First-principles data

NiPd (R-3m) ((0001)-plane biaxial strain: +1.5%) was studied in AM05, where its magnetic moment per atom equals 0.5 μ_B/atom.
Within LDA (VWN), ErS₂ (P4/nmm) is found to have a magnetic moment per atom of 0.9 μ_B/atom.
Fe₄MgNiO₈ (R3m) ((0001)-plane biaxial strain: -0.8%) was studied in LAK (remark: not the ground state), where its magnetic moment per atom equals 1.6 μ_B/atom. Measurements on Fe4MgNiO8 (alloy, Fd-3m) find a saturation moment per atom of 0.2132 μB (nanostructure, 5 K, SQUID saturation magnetization).
Within LDA+U, tetragonal bismuth ferrite ((001)-plane biaxial strain: -0.8%) is found to have a magnetic moment per atom of 0.0 μ_B/atom. In the lab, BiFeO3 (perovskite) shows a saturation moment per atom of 0.01 μB (in a saturating field, 5 K, weak ferromagnetism of canted antiferromagnet, epitaxial film, SQUID magnetometry).
iron phosphorus trisulfide (C2/m) ((001)-plane biaxial strain: +1.5%) was studied in LDA, where its magnetic moment per atom equals 0.8 μ_B/atom.
Within HSE06, rutile FeF2 (P42/mnm) (+2% biaxial strain in the (001) plane, other dimensions held) is found to have a magnetic moment per atom of 0.0 μ_B/atom. Measurements on FeF2 (amorphous) find a saturation moment per atom of 1.3 μB (film, approximate; saturated at high field, below 21 K, magnetization).
Within PBEsol, TiPbCSn (P3m1) (at 2 GPa) is found to have a magnetic moment per atom of 0.1 μ_B/atom.
Within LDA, CoPt7Ni6 (C2/m) (+1% uniaxial strain along [001]) is found to have a magnetic moment per atom of 0.5 μ_B/atom.
Within PBEsol, Bi2RuFeO6 (R3) (+2.25% shear strain between [1-100] and [0001]) is found to have a magnetic moment per atom of 0.4 μ_B/atom.
C₂Co₃Fe₃Pb₂ (P-4m2) was studied in PBEsol, where its magnetic moment per atom equals 0.2 μ_B/atom.
Within r2SCAN, C15 Mn₂Zr (Fd-3m) is found to have a magnetic moment per atom of 0.9 μ_B/atom.
Within PBEsol, CuNi (Pm-3m) is found to have a magnetic moment per atom of 0.1 μ_B/atom.
cubic SrVO3 (Pm-3m) (spins ferromagnetic) was studied in HSE06 (remark: doubtful), where its magnetic moment per atom equals 0.2 μ_B/atom.
Within PBE, C₂CoCu (Amm2) (remark: doubtful) is found to have a magnetic moment per atom of 0.2 μ_B/atom.
Within RPBE, rock-salt ErSb (Fm-3m) (+1% biaxial strain in the (111) plane) is found to have a magnetic moment per atom of 1.4 μ_B/atom.
CuAlCr4S8 (F-43m) was studied in PBEsol, where its magnetic moment per atom equals 0.9 μ_B/atom.